DFT results

Q: What does r2SCAN give for Cs2NaVO4 (space group P21/m, no. 11)?
A: The formation energy is -2.38 eV/atom.

Q: What does r2SCAN+rVV10 give for TlGeS2 (space group Pnma, no. 62)?
A: The formation energy is -0.46 eV/atom.

Q: What does r2SCAN give for Mg8V5O16 (space group C2/m, no. 12)?
A: The formation energy is -2.74 eV/atom.

Q: What does r2SCAN give for SrCa3O4 (space group R-3m, no. 166)?
A: The formation energy is -3.14 eV/atom.

Task: estimate the r2SCAN+rVV10 result for MgAlO(PO4) (space group P21/c, no. 14).
Answer: formation energy -2.98 eV/atom
When MgAlO(PO4) (phase not stated) is measured, the formation enthalpy is -2394 kJ/mol.

Task: estimate the r2SCAN result for LiCuO (space group I4/mmm, no. 139).
Answer: formation energy -1.30 eV/atom
In the lab, it shows a formation enthalpy of -391.9 kJ/mol (powder, 298 K, oxide melt drop solution calorimetry).

Q: What does HSE06 give for Tl2HgSnTe4 (space group I-42m, no. 121)?
A: The formation energy is -0.31 eV/atom.

Q: What does r2SCAN give for Ba4Ir2O9 (space group P321)?
A: The formation energy is -2.10 eV/atom.